## BiScO3 in R3m, at 5 GPa
HSEsol results
theoretical energy band gap: 4.08 eV

## elpasolite (K2NaAlF6), under biaxial strain of +1.5% in the (111) plane
PBE+D3 results
theoretical energy band gap: 6.75 eV

## CuAu-ordered InGaP2 in P-4m2
revTPSS results
theoretical energy band gap: 1.01 eV
observed: InGaP2 (alloy, F-43m): band gap = 1.9 eV (295 K)

## rhombohedral NaLa2FeO6 in R-3, (11-20) in-plane biaxial strain of +2%, no out-of-plane cell relaxation
LAK results
theoretical energy band gap: 1.44 eV

## tetragonal Pb2TiSnO6 in P4mm, uniaxial [001] strain of +1%, laterally clamped
DFT (PBEsol) results
theoretical energy band gap: 1.65 eV

## tetragonal Pb2GeSn in P-4m2
r2SCAN meta-GGA results
theoretical energy band gap: 0.00 eV

## petedunnite (CaZnSi2O6) in C2/c, sheared by +1.5% between the [100] and [010] axes
PBE0@PBE results
theoretical energy band gap: 7.12 eV

## cubic Si5Ge3 in P-43m, under biaxial strain of +2.4% in the (111) plane
GFN1-xTB (tight binding) results
theoretical energy band gap: 0.17 eV